DFT results

crystal; space group; lab value; theory; remark; result
D022 NbAl₃; I4/mmm, No. 139; -; r2SCAN; without LO-TO splitting; highest zone-center phonon frequency 366 cm⁻¹
ordered SnS₁.₅Se₀.₅; Ima2, No. 46; -; r2SCAN; -; volume 24.6 Å³ per atom
Rb2Cs2HgP2; R-3m; -; PET-MAD-S 1.6+D3(BJ) (machine-learned potential); -; "shear modulus (Hill average) 7.72 GPa; Young's modulus (Hill average) 19.81 GPa; elastic constant C11 26.62 GPa; elastic constant C12 12.07 GPa; elastic constant C13 6.00 GPa; elastic constant C33 35.36 GPa"
ordered GaP₀.₂₅As₀.₇₅; P4̄m2, No. 115; GaP0.25As0.75 (alloy, F-43m): band gap = 1.72 eV (film, photoluminescence); MN12-SX; -; theoretical smallest direct gap 1.564 eV